tetragonal intermetallic MgHfGa2 (space group P4/mmm, #123); r2SCAN meta-GGA (remark: without LO-TO splitting); highest zone-center phonon 302 cm-1
L10 NiFe; r2SCAN meta-GGA (remark: without LO-TO splitting); highest zone-center phonon 304 cm-1
PtAg3 (space group Pm-3m); HSE12s (remark: without LO-TO splitting); highest zone-center phonon 170 cm-1
monoclinic In3GaAsSb3 (space group Pm, #6); GGA-PBEsol (remark: without LO-TO splitting); highest zone-center phonon 208 cm-1
zinc-blende AlAs (space group F-43m); r2SCAN meta-GGA (remark: without LO-TO splitting); highest zone-center phonon 358 cm-1 [lab value: highest zone-centre phonon 363 cm⁻¹ (zinc blende, Raman)]
BaHgIn3 (space group I-4m2); HSE06 hybrid DFT (remark: without LO-TO splitting); highest zone-center phonon 154 cm-1
quartz-type GeO2, biaxially strained by -1.5% in the (0001) plane; SG4 (remark: without LO-TO splitting); highest zone-center phonon 905 cm-1 [lab value: unstrained GeO2 (P3121): highest zone-centre phonon 960 cm⁻¹ (Raman)]
Pb2SnCl6 (space group R-3m), on the lattice of Pb2SnBr6; r2SCAN+rVV10 (remark: doubtful: a control may not isolate what it is meant to, or may not be quite as described; without LO-TO splitting); highest zone-center phonon 192 cm-1
rhombohedral Mg3Hg4S5Se2 (space group R3m, #160); GGA-PBEsol (remark: without LO-TO splitting); highest zone-center phonon 365 cm-1
BaCaAsF (space group P4/nmm); GGA-PBEsol (remark: without LO-TO splitting); highest zone-center phonon 255 cm-1
hexagonal rubidium actinium selenide RbAcSe2 (space group P63/mmc, #194); GGA-PBEsol (remark: without LO-TO splitting); highest zone-center phonon 166 cm-1
hexagonal iron boride FeB2 (space group P63/mmc, #194); HSEsol (remark: without LO-TO splitting); highest zone-center phonon 786 cm-1
rhombohedral magnesium scandium tantalum oxide Mg2ScTaO6 (space group R3, #146), biaxially strained by -0.75% in the (0001) plane; GGA-PBEsol (remark: without LO-TO splitting); highest zone-center phonon 783 cm-1
rhombohedral cesium silver rhodium fluoride CsAg2RhF6 (space group R-3, #148); DFT-LDA (remark: without LO-TO splitting); highest zone-center phonon 535 cm-1
tetragonal tantalum gold silicide Ta2AuSi (space group P4/mmm, #123); HSEsol (remark: without LO-TO splitting); highest zone-center phonon 404 cm-1
rhombohedral rubidium scandium telluride RbScTe2 (space group R-3m, #166); GGA-PBEsol (remark: without LO-TO splitting); highest zone-center phonon 236 cm-1
tetragonal cadmium zinc sulfide Cd4ZnS5 (space group I-4m2, #119); SevenNet-0 (machine-learned potential) (remark: without LO-TO splitting); highest zone-center phonon 278 cm-1
tetragonal Ga2Se2Te (space group I41md, #109), biaxially strained by +3% in the (100) plane; r2SCAN meta-GGA (remark: without LO-TO splitting); highest zone-center phonon 279 cm-1
orthorhombic intermetallic Ni2CuAl3 (space group Cmmm, #65); HISS (remark: without LO-TO splitting); highest zone-center phonon 346 cm-1
hexagonal copper carbide Cu3C (space group P6322, #182); HSE06 hybrid DFT (remark: without LO-TO splitting); highest zone-center phonon 663 cm-1
orthorhombic intermetallic Y2RuNiZn (space group Imm2, #44), biaxially strained by +2% in the (001) plane; GGA-PBEsol (remark: without LO-TO splitting); highest zone-center phonon 202 cm-1
trigonal GaAl5N3As3 (space group P3m1, #156); GGA-PBEsol (remark: without LO-TO splitting); highest zone-center phonon 706 cm-1
trigonal MgTlAsCl6 (space group P312, #149); HSE06 hybrid DFT (remark: without LO-TO splitting); highest zone-center phonon 302 cm-1
gupeiite (Fe3Si), -2.4% uniaxial strain parallel to [001]; GGA-PBEsol (remark: without LO-TO splitting); highest zone-center phonon 356 cm-1